compound; symmetry; case; expt.; functional; remark; result
ordered AlAs0.2Sb0.8; R3m; 1.5 GPa; -; HSE06 hybrid DFT; -; change in volume -2.394 %
CNbV; P4/nmm; -; -; GGA-PBEsol; -; "lowest optical phonon at the zone centre (negative if imaginary) 171.2 cm⁻¹; resistivity from phonons at 300 K (in the basal plane) 11.81 μΩ cm; electron-phonon coupling constant λ 0.305; electrons' mean free path at 300 K 9.604 nm"
GeRu2Zn; P4/mmm; -; -; r²SCAN+rVV10; -; formation energy -0.13 eV per atom
B3 BeSe; -; strained +2.25% in shear between [001] and [110]; -; r²SCAN-L; -; "energy relative to the unstrained cell 1.839 meV/atom; shear stress 1.528 GPa"
Ni2P2Sc; P-3m1; -; -; M06-SX; -; computed band gap 0.00 eV
F6MoNi; R-3; -; -; WC; -; largest spin moment on one atom 1.546 μB
perovskite F3KZn; -; +3% (001) biaxial strain; unstrained F3KZn (Pm-3m): refractive index = 1.53 (at 589 nm); G0W0+BSE; -; "binding energy of the lowest direct exciton 1.141 eV; energy of the lowest bright exciton 8.227 eV; refractive index at 589 nm with excitons 1.505"
Cd3Cu2ZnO6; C2; -; -; MACE-MPA-0 (machine-learned potential); without LO-TO splitting; highest zone-center phonon 541 cm⁻¹
TeO2; C2; at 1.5 GPa; TeO2 (P43212) at ambient pressure: highest zone-centre phonon = 786 cm⁻¹ (single crystal, 85 K, Raman scattering); GGA-PBEsol; without LO-TO splitting; highest zone-center phonon 708 cm⁻¹
InGa4N5; I-4m2; -; InGa4N5 (alloy, P63mc): band gap = 2.58 eV (film, 51 nm, band-edge photoluminescence peak); r2SCAN meta-GGA; -; computed band gap 1.37 eV
ZrSn3S4Se4; P3m1; -; -; rev-vdW-DF2; -; electron effective mass 0.56 electron masses
KMg4P3; R-3m; -; -; r²SCAN+D3(BJ); -; hole mass (harmonic mean over directions) 0.477 m_e
Ge6Ta2V; C222; -; -; WC; -; density of states within about 0.2 eV of the Fermi level 0.455 states/eV per atom
Ga2SbSe4; I4/m; in the Ga2SbS4 lattice; -; HSE06 hybrid DFT; -; computed band gap 0.00 eV
ordered In0.5Al0.5As0.25Sb0.75; R3m; -; -; optB88-vdW; -; formation energy -0.20 eV per atom
FeOZr3; Pm-3m; in the Zr3TiO lattice; -; rSCAN; -; magnetic moment 0.51 μB per atom